Calculated properties

## IrNi₂Si₆ (I4/mmm, tetragonal)
DFT-PBE results
calculated E_gap: 0.00 eV

## ScAgTi₂O₆ (I-42m, tetragonal)
mBJ results
calculated E_gap: 1.74 eV

## dinickel germanide (P6₃/mmc, hexagonal), biaxial ε∥ = +1%, (0001) plane
BLYP results
calculated E_gap: 0.00 eV

## Hf₆BSn₂ (P-62m, hexagonal)
WC results
calculated E_gap: 0.00 eV

## RuPt (P4/mmm, tetragonal), biaxial ε∥ = +1.6%, (001) plane
rSCAN results
calculated E_gap: 0.00 eV

## Ge₂SbSe₂I₃ (Cmcm, orthorhombic)
HSE06@PBE results
calculated E_gap: 1.04 eV

## cubic perovskite BZO, +3% biaxial strain parallel to (001), zero out-of-plane strain
GW (G0W0 from PBEsol) results
calculated E_gap: 4.40 eV
lab value: unstrained BaZrO3 (Pm-3m): band gap 4.97 eV (powder, 295 K, diffuse reflectance)

## MgHg₂ZnS₄ (P3m1, trigonal)
PBE+D3 results
calculated E_gap: 0.47 eV

## Hg3ZnTe4 (P-4m2)
AM05 results
calculated E_gap: 0.00 eV

## NiAl₇ (C2/m, monoclinic), biaxial ε∥ = -2.25%, (001) plane
DFT-PBE results
calculated E_gap: 0.00 eV

## Ir₇Pt (Cmmm, orthorhombic), biaxial ε∥ = +2.4%, (010) plane
PBEsol+SOC results
calculated E_gap: 0.00 eV

## Ba₂SnTiO₆ (Amm2, orthorhombic)
DFT-PBE results
calculated E_gap: 2.12 eV